NiAs-type CrS (P63/mmc): calculated and measured properties

### Volume
| source | value | notes |
|---|---|---|
| lab | 14.81 Å³/atom | diffraction |
| r²SCAN+rVV10 | 15.74 Å³/atom | calculated |

### Density
| source | value | notes |
|---|---|---|
| lab | 4.85 g/cm³ | hexagonal |
| r²SCAN+rVV10 | 4.43 g/cm³ | calculated |